Simulation summary

r²SCAN predicts that C substituting for N (site 2 of 2) in Ga4N3P (space group I-42m) (8.33% C) has a unit-cell edge length a of 4.747 angstrom, a unit-cell edge length c of 9.510 angstrom, an average distance from the impurity site to the 4 nearest atoms of 2.001 angstrom and a relative change in volume per atom of 0.418 %.

r²SCAN predicts that Ni7Sn (space group Fm-3m, no. 225) has a unit-cell edge length a of 7.196 angstrom.

r²SCAN predicts that a palladium-on-rhodium substitution (Pd(Rh)) in AgF4Rh (space group P2_1/c, no. 14) (1-in-4 replacement) has a unit-cell edge length a of 5.947 angstrom, a unit-cell parameter b of 5.064 angstrom, a unit-cell edge length c of 5.272 angstrom, an average distance from the impurity site to the 6 nearest atoms of 2.073 angstrom and a relative change in volume per atom of 0.401 %.

r²SCAN gives a lutetium-on-strontium substitution (Lu(Sr)) in cubic double perovskite AlO6Sr2Ta (1-in-8 replacement) a unit-cell edge length a of 7.771 angstrom and a relative change in volume per atom of -0.604 %.

r²SCAN gives Ba2CuO4Zn (space group P4/mmm, no. 123) a unit-cell edge length a of 3.882 angstrom, a unit-cell edge length c of 9.300 angstrom, a density of 5.540 g cm⁻³, an avg. NN distance rNN of 2.065 angstrom and an average nearest-neighbor distance around Zn (CN = 2) of 1.758 angstrom.

r²SCAN predicts that a sulfur-on-tellurium substitution (S(Te)) (site 2 of 2) in RbScTe2 (space group R3m, no. 160) (1-in-14 replacement) has a unit-cell edge length a of 4.289 angstrom, a unit-cell edge length c of 25.50 angstrom, an average distance from the impurity site to the 3 nearest atoms of 2.638 angstrom and a relative change in volume per atom of -1.933 %.

r²SCAN gives a calcium-on-tin substitution (Ca(Sn)) in LN-type O3SnZn (1-in-8 replacement) a unit-cell edge length a of 5.280 angstrom, a unit-cell edge length c of 14.14 angstrom, an average distance from the impurity site to the 6 nearest atoms of 2.275 angstrom and a relative change in volume per atom of 1.261 %.

r²SCAN gives an antimony-on-cadmium substitution (Sb(Cd)) in CdMg2Se4Zn (space group P3m1, no. 156) (1-in-4 replacement) a unit-cell edge length a of 4.198 angstrom, a unit-cell edge length c of 13.92 angstrom, an average distance from the impurity site to the 4 nearest atoms of 2.878 angstrom and a relative change in volume per atom of 2.000 %.

r²SCAN predicts that an arsenic-on-zinc substitution (As(Zn)) in kesterite-type Cu2S4SnZn (1-in-4 replacement) has a unit-cell edge length a of 5.452 angstrom, a unit-cell edge length c of 10.94 angstrom, an average distance from the impurity site to the 4 nearest atoms of 2.507 angstrom and a relative change in volume per atom of 2.546 %.

r²SCAN predicts that Pd2Si2Y (space group I4/mmm, no. 139) has a unit-cell edge length a of 4.131 angstrom and a unit-cell edge length c of 9.941 angstrom. When Pd2Si2Y (I4/mmm) is measured, a = 4.128, c = 9.857 Å (powder, X-ray diffraction).

r²SCAN predicts that C2MoTa3 (space group P3m1, no. 156) has a unit-cell edge length a of 3.105 angstrom and a unit-cell edge length c of 9.705 angstrom.

r²SCAN predicts that C2K2MgO6 (space group R-3m, no. 166) has a unit-cell edge length a of 5.153 angstrom and a unit-cell edge length c of 17.18 angstrom. In experiments on it, a = 5.155, c = 17.31 Å (298 K, synchrotron powder XRD).